Calculated properties

BaSrTi2O6 (BST 50/50) in Amm2, no. 38, +3% biaxial strain in the (001) plane by HSE06 hybrid DFT -> calculated energy gap 3.4 eV; vs expt.: Ba0.5Sr0.5TiO3 (alloy, Pm-3m): optical gap 3.05 eV (film, spin-coated at 5500 rpm on Si, annealed at 850 C, Tauc plot from reflectance)
ScVGa2 in Pmmm by MACE-MPA-0 (machine-learned potential) -> lowest ω_opt(Γ) (< 0 if imaginary) 92.86 cm-1
Ga3Li in Pm-3m, -2.4% biaxial strain in the (111) plane by DFT-LDA (remark: doubtful) -> average electron speed at the Fermi level 12.57 10⁵ m/s
orthorhombic perovskite barium titanium oxide, -1.6% biaxial strain in the (001) plane by rigid-ion Morse (force field) (remark: doubtful) -> average volume per atom 13 Å3/atom; vs expt.: unstrained BaTiO3 (Amm2): volume 12.87 Å³/atom (diffraction)
SnMoSe4 in P-6m2 by PBE+D3(BJ) (remark: without LO-TO splitting) -> ω_max(Γ) 315 cm-1
ClScTe, nanosheet, on the lattice of GaTeCl by DFT (PBE) -> E_vac − E_VBM 7.1 eV
CaO9Sr2Ti3 in Cmmm, no. 65 by MACE-MPA-0 (machine-learned potential) -> ΔEf -3.3 eV/atom
zinc-blende cadmium(II) selenide, +1.5% biaxial strain in the (111) plane, other dimensions held by DFT (PBEsol) -> strain-induced change in total energy 3.912 meV/atom, average of the two in-plane principal stresses (tension taken as positive) 1.682 GPa
ZnHgSe2 in P-4m2 by HSEsol -> calculated energy gap 0.9 eV
Ga2InN3 in Imm2, no. 44 by HSE06 hybrid DFT -> calculated energy gap 1.8 eV
SSeSn2 in Pmm2, no. 25, +2% biaxial strain in the (001) plane by r2SCAN+SOC -> average volume per atom 27 Å3/atom
TiWCN in P3m1, -3% uniaxial strain along [0001] by DFT (PBE) -> magnetic moment per atom 0.2 Bohr magnetons per atom